At the HSE06 level, ordered MgW0.5Mo0.5N2 [P-6m2] shows a computed least direct gap of 2.29 eV.

According to r2SCAN+U, Ni2MoO6 [Pbcn] has a computed least direct gap of 1.08 eV.

At the HSE06 level, Cd3Si2I6F8 [P-3] shows a computed least direct gap of 3.67 eV and a computed band gap with spin-orbit coupling of 3.12 eV.

At the HSE06 level, PrYSiO4Te [Pbcm] (remark: 4f levels left out) shows a computed least direct gap of 2.93 eV and a computed band gap with spin-orbit coupling of 2.88 eV.

At the HSE06 level, ordered Ba0.5Ca0.5H2 [Pnma] shows a computed least direct gap of 2.99 eV.

At the HSE06 level, Ge2TeSe [P2/m] shows a computed least direct gap of 0.57 eV and a computed band gap with spin-orbit coupling of 0.33 eV.

At the HSE06 level, BeWO4 [P6_3mc] shows a computed least direct gap of 6.41 eV, a computed band gap with spin-orbit coupling of 6.38 eV, a density of 3.60 g/cm³ and an energy above competing phases of -7 meV/atom.

At the HSE06 level, AgCuIn2Te2Se2 [C2] shows a computed least direct gap of 0.78 eV and a computed band gap with spin-orbit coupling of 0.61 eV.

At the HSE06 level, SrNdGaO4 [Aem2] (remark: 4f levels left out) shows a computed least direct gap of 5.15 eV and a computed band gap with spin-orbit coupling of 5.13 eV.

At the r2SCAN+rVV10 level, GaHfSe3 [P-3m1] shows a computed least direct gap of 1.41 eV.

At the HSE06 level, NaCuZnSiS4 [I-4] shows a computed least direct gap of 3.36 eV.

At the HSE06 level, ScVO4 [C2/m] shows a computed least direct gap of 4.40 eV. Measurements on ScVO4 (I41/amd) find an optical gap of 3.49 eV (77 K, lowest band of the luminescence excitation spectrum).

At the HSE06 level, Ag3AsSe4 [Pmn2_1] shows a computed least direct gap of 0.96 eV.

At the HSE06 level, RbNaLu2O4 [P63/mmc] shows a computed least direct gap of 5.31 eV and a computed band gap with spin-orbit coupling of 5.27 eV.

According to r²SCAN, Sr2Ta2O7 [Pnnm] has a computed least direct gap of 4.50 eV. Measurements on Sr2Ta2O7 (Cmcm) find a band gap of 4.6 eV (powder).

According to HSE06, Ba2HfS5 [P2] has a computed least direct gap of 1.10 eV.

According to HSE06, Nb2MoSiTe6 [Pnma] has a computed least direct gap of 0.80 eV and a computed band gap with spin-orbit coupling of 0.77 eV.

According to HSE06, CsCl-type SrO has a computed least direct gap of 4.38 eV. When SrO (NaCl type, Fm-3m) is measured, the smallest direct gap is 5.79 eV (single crystal, 2 K, direct gap at X point).

According to HSE06, ordered Sc0.25Ga0.25Al0.5N [Cmc2_1] has a computed least direct gap of 4.69 eV, a density of 4.04 g/cm³ and an energy above competing phases of 124 meV/atom.

At the HSE06 level, BaHfN2 [P4/nmm] shows a computed least direct gap of 2.31 eV and a computed band gap with spin-orbit coupling of 2.20 eV. Measurements on it find a smallest direct gap of 2.18 eV (298 K, diffuse reflectance) and a band gap of 2.17 eV (polycrystal, optical absorption edge).

According to HSE06, AgGaP2S6 [P2_1] has a computed least direct gap of 2.31 eV.

According to B3LYP, TlSr2ScV2O10 [P-1] has a computed least direct gap of 4.91 eV, a density of 4.77 g/cm³ and an energy above competing phases of 9 meV/atom.

According to HSE06, MgZnGaS3Cl [Pc] has a computed least direct gap of 2.74 eV.

At the HSE06 level, YInTe2 [R-3m] shows a computed least direct gap of 1.24 eV.

According to HSE06, Li2MgSnSe4 [Aem2] has a computed least direct gap of 2.65 eV and a computed band gap with spin-orbit coupling of 2.57 eV. In the lab, Li2MgSnSe4 (orthorhombic diamond-like, Pmn21) shows a band gap of 2.62 eV (powder, 300 K, UV-vis-NIR diffuse reflectance).

According to HSE06, Zn4TeS3 [R3m] has a computed least direct gap of 1.20 eV and a computed band gap with spin-orbit coupling of 0.88 eV.

At the HSE06 level, GaVSiO5 [Pnma] shows a computed least direct gap of 3.40 eV, a density of 4.13 g/cm³ and an energy above competing phases of 13 meV/atom.

According to HSE06, Li4Ba6Sr6Ag2Sc6Hf3O24Te6 [F222] has a computed least direct gap of 3.08 eV and a computed band gap with spin-orbit coupling of 2.78 eV.

At the r2SCAN+rVV10 level, CsSc3Te5 [Pnma] shows a computed least direct gap of 0.59 eV.

According to r2SCAN+rVV10, InGeSe3 [P-31m] has a computed least direct gap of 1.45 eV.

According to HSE06, BaSc2Hf4Se12 [P-31m] has a computed least direct gap of 2.47 eV and a computed band gap with spin-orbit coupling of 1.44 eV.

According to r2SCANh, Si9O4N6 [P2_1] has a computed least direct gap of 2.72 eV, a density of 2.63 g/cm³ and an energy above competing phases of 72 meV/atom.